compound & symmetry & case & method & result & experiment \\
\hline
Sc2Co3Al & P63/mmc & - & PET-OMat-S (machine-learned potential) & shear modulus (Hill average) 45.28 GPa; Young's modulus (Hill average) 121.4 GPa; elastic constant C11 212.5 GPa; elastic constant C12 91.16 GPa; elastic constant C13 84.55 GPa; elastic constant C33 198.0 GPa & - \\
V$_2$TiWO$_8$ & Cm & - & PET-OMat-S (machine-learned potential) & shear modulus (Hill average) 57.45 GPa; Young's modulus (Hill average) 153.5 GPa; Poisson's ratio (Hill average) 0.336; longitudinal speed of sound in a polycrystal 6.837 km/s; transverse speed of sound in a polycrystal 3.399 km/s; elastic Debye temperature 484.9 K & - \\
Cu2HgSnSeTe3 & Ama2 & - & PET-OMat-S (machine-learned potential) & shear modulus (Hill average) 17.93 GPa; Young's modulus (Hill average) 47.48 GPa; Poisson's ratio (Hill average) 0.324; longitudinal speed of sound in a polycrystal 3.294 km/s; transverse speed of sound in a polycrystal 1.681 km/s; elastic Debye temperature 181.1 K & - \\
BiInCoNi$_3$ & P-6m2 & - & PET-OMat-S (machine-learned potential) & shear modulus (Hill average) 24.63 GPa; Young's modulus (Hill average) 69.49 GPa; elastic constant C11 184.6 GPa; elastic constant C12 155.5 GPa; elastic constant C13 63.96 GPa; elastic constant C33 233.2 GPa & - \\
GaAu$_2$Mg$_2$ & P4/mbm & - & PET-MAD-S 1.6 (machine-learned potential) & shear modulus (Hill average) 22.63 GPa; Young's modulus (Hill average) 61.90 GPa; energy relative to the Immm structure 9.91 meV/atom; Poisson's ratio (Hill average) 0.368; longitudinal speed of sound in a polycrystal 3.455 km/s; transverse speed of sound in a polycrystal 1.579 km/s & - \\
Pd$_8$Zr & I4/mmm & - & SevenNet-l3i5 (machine-learned potential) & shear modulus (Hill average) 52.71 GPa; Young's modulus (Hill average) 143.5 GPa; elastic constant C11 258.3 GPa; elastic constant C12 104.8 GPa; elastic constant C13 153.0 GPa; elastic constant C33 216.1 GPa & - \\
VTi$_3$C$_3$ & Cmcm & - & GFN1-xTB (tight binding) & shear modulus (Hill average) 112.0 GPa; Young's modulus (Hill average) 288.5 GPa; Poisson's ratio (Hill average) 0.288; longitudinal speed of sound in a polycrystal 8.446 km/s; transverse speed of sound in a polycrystal 4.608 km/s; elastic Debye temperature 701.6 K & - \\
Sc2AlNbO7 & C2/m & C2/m order with 100% unlike pairs & SevenNet-l3i5 (machine-learned potential) & shear modulus (Hill average) 42.36 GPa; Young's modulus (Hill average) 114.0 GPa; highest zone-centre vibration of the computed cell 948.6 cm⁻¹; energy relative to the Cm order 4.623 meV/atom; Poisson's ratio (Hill average) 0.345; longitudinal speed of sound in a polycrystal 7.069 km/s & - \\
Pt$_2$Ni$_7$ & P-31m & - & MACE-MPA-0 (machine-learned potential) & shear modulus (Hill average) 86.46 GPa; Young's modulus (Hill average) 228.6 GPa; elastic constant C11 355.8 GPa; elastic constant C12 169.3 GPa; elastic constant C13 130.0 GPa; elastic constant C33 360.0 GPa & - \\
elpasolite Cs2KInF6 & Fm-3m & - & GGA-PBEsol & shear modulus (Hill average) 16.37 GPa; Young's modulus (Hill average) 42.47 GPa; elastic constant C11 71.49 GPa; elastic constant C12 16.68 GPa; elastic constant C44 11.44 GPa & - \\
La$_2$GeBr$_2$ & R-3m & - & PET-OMAD-S+D3(BJ) (machine-learned potential) & shear modulus (Hill average) 9.87 GPa; Young's modulus (Hill average) 27.12 GPa; elastic constant C11 52.74 GPa; elastic constant C12 22.80 GPa; elastic constant C13 29.15 GPa; elastic constant C33 54.77 GPa & - \\
Al$_2$Ni$_4$La & I4/mmm & - & MACE-MPA-0 (machine-learned potential) & shear modulus (Hill average) 45.91 GPa; Young's modulus (Hill average) 120.7 GPa; elastic constant C11 183.1 GPa; elastic constant C12 92.64 GPa; elastic constant C13 57.35 GPa; elastic constant C33 196.7 GPa & - \\
SnPb$_3$Te$_4$ & Cmmm & - & r²SCAN & shear modulus (Hill average) 27.26 GPa; Young's modulus (Hill average) 67.35 GPa; Poisson's ratio (Hill average) 0.235; longitudinal speed of sound in a polycrystal 3.225 km/s; transverse speed of sound in a polycrystal 1.897 km/s & - \\
VNbLi$_2$S$_4$ & P-6m2 & using the Li$_2$NbVSe$_4$ cell parameters & r²SCAN & shear modulus (Hill average) 36.52 GPa; Young's modulus (Hill average) 85.25 GPa; elastic constant C11 126.5 GPa; elastic constant C12 24.28 GPa; elastic constant C13 2.83 GPa; elastic constant C33 84.46 GPa & - \\
Mg4SSe2Te & I-42m & - & GGA-PBEsol & shear modulus (Hill average) 14.63 GPa; Young's modulus (Hill average) 39.76 GPa; elastic constant C11 58.35 GPa; elastic constant C12 41.63 GPa; elastic constant C13 41.69 GPa & - \\
GaInLu$_4$N$_2$ & P-6m2 & using the Y$_4$InGaN$_2$ cell parameters & PET-OMat-S (machine-learned potential) & shear modulus (Hill average) 49.34 GPa; Young's modulus (Hill average) 116.6 GPa; elastic constant C11 136.2 GPa; elastic constant C12 34.35 GPa; elastic constant C13 23.58 GPa; elastic constant C33 116.5 GPa & - \\
NiCaGe$_2$ & Cmcm & - & MACE-MPA-0 (machine-learned potential) & shear modulus (Hill average) 33.44 GPa; Young's modulus (Hill average) 87.55 GPa; Poisson's ratio (Hill average) 0.309; longitudinal speed of sound in a polycrystal 4.737 km/s; transverse speed of sound in a polycrystal 2.490 km/s; elastic Debye temperature 311.9 K & - \\
Fe4CoSi2 & R-3m & - & MACE-MPA-0 (machine-learned potential) & shear modulus (Hill average) 83.71 GPa; Young's modulus (Hill average) 215.0 GPa; elastic constant C11 318.5 GPa; elastic constant C12 135.8 GPa; elastic constant C13 68.93 GPa; elastic constant C33 316.6 GPa & - \\
fcc iridium & Fm-3m & - & GFN1-xTB (tight binding) & shear modulus (Hill average) 108.5 GPa; Young's modulus (Hill average) 277.7 GPa; elastic constant C11 348.3 GPa; elastic constant C12 141.7 GPa; elastic constant C44 112.0 GPa; Poisson's ratio (Hill average) 0.280 & shear modulus 209.86 GPa, Young's modulus 524 GPa (annealed), C11 580 GPa (single crystal, 300 K), C12 242 GPa (single crystal, 300 K), C44 256 GPa (single crystal, 300 K), Poisson's ratio 0.26 \\
LaMg$_2$Eu & Fm-3m & - & PET-OMat-S (machine-learned potential) & shear modulus (Hill average) 13.89 GPa; Young's modulus (Hill average) 35.53 GPa; elastic constant C11 32.68 GPa; elastic constant C12 23.92 GPa; elastic constant C44 28.53 GPa; Poisson's ratio (Hill average) 0.279 & - \\
Zn$_2$SnMgO$_4$ & Pmm2 & - & MACE-MPA-0 (machine-learned potential) & shear modulus (Hill average) 20.39 GPa; Young's modulus (Hill average) 55.76 GPa; Poisson's ratio (Hill average) 0.368; longitudinal speed of sound in a polycrystal 4.517 km/s; transverse speed of sound in a polycrystal 2.066 km/s; elastic Debye temperature 283.1 K & - \\
Ir$_2$Si & Fm-3m & - & MACE-MPA-0 (machine-learned potential) & shear modulus (Hill average) 93.70 GPa; Young's modulus (Hill average) 247.1 GPa; elastic constant C11 444.2 GPa; elastic constant C12 117.8 GPa; elastic constant C44 63.49 GPa; Poisson's ratio (Hill average) 0.318 & - \\
TiP$_2$O$_6$F$_2$ & P-3 & - & SevenNet-0+D3(BJ) (machine-learned potential) & shear modulus (Hill average) 20.55 GPa; Young's modulus (Hill average) 48.36 GPa; elastic constant C11 89.35 GPa; elastic constant C12 -10.09 GPa; elastic constant C13 19.25 GPa; elastic constant C33 21.46 GPa & - \\
AlScCu$_2$Se$_4$ & I-42m & - & SevenNet-0 (machine-learned potential) & shear modulus (Hill average) 14.57 GPa; Young's modulus (Hill average) 40.32 GPa; elastic constant C11 68.21 GPa; elastic constant C12 56.70 GPa; elastic constant C13 50.23 GPa; elastic constant C33 70.71 GPa & - \\